DFT results

## NbVO$_{4}$ (space group #109), spin-polarized, FM
r2SCAN results
remark: doubtful: it includes the strain energy of another functional's geometry
formation energy: -2.74 eV/atom

## Zn$_{4}$PdRu$_{12}$Eu$_{6}$ (space group #229)
PBE+U results
computed k-mesh bandgap (can be wider than the actual bandgap, values under 0.1 eV given as 0): 0.00 eV

## CoMnSi (space group #62)
LDA results
spin polarisation in the vicinity of the Fermi level: 1.21 %
largest atomic spin magnetic moment: 1.971 μB
experiment: ordered moment = 2.2 μB (for Mn, roughly, in the non-collinear state)

## SnGeS4 (space group I-4), +1.6% uniaxial strain along [100]
MACE-MPA-0 (machine-learned potential) results
strain energy: 0.404 meV per atom
applied uniaxial stress (σ > 0 for tension): 0.293 GPa

## Hg$_{3}$Sb (space group #47), under 2 GPa pressure
PET-OMat-S (machine-learned potential) results
average volume per atom: 25.6 Å^3/atom

## SiC$_{4}$ (space group #160), +2% equibiaxial strain in (0001)
PBE results
average volume per atom: 7.9 Å^3/atom

## SnSi3O8 (space group C2/m)
PBE results
computed smallest direct gap: 3.082 eV

## ZnCoK$_{2}$F$_{6}$ (space group #123)
PBE+U results
largest atomic spin magnetic moment: 2.760 μB

## Mo$_{2}$NbTaP$_{4}$ (space group #25)
MACE-MPA-0 (machine-learned potential) results
G$_{VRH}$: 128.2 GPa
Young's modulus (Voigt–Reuss–Hill average): 322.0 GPa

## BiInF$_{4}$ (space group #65)
RPBE results
remark: without LO-TO splitting
highest optical phonon frequency at Γ: 401 1/cm

## AuInSb$_{2}$ (space group #12)
AM05 results
remark: doubtful
average band velocity magnitude at E$_{F}$: 8.765 10⁵ m/s

## sodium metatantalate (space group #148)
HSE06@PBE results
computed smallest direct gap: 6.562 eV
experiment: NaTaO3 (perovskite, Pnma): band gap = 3.96 eV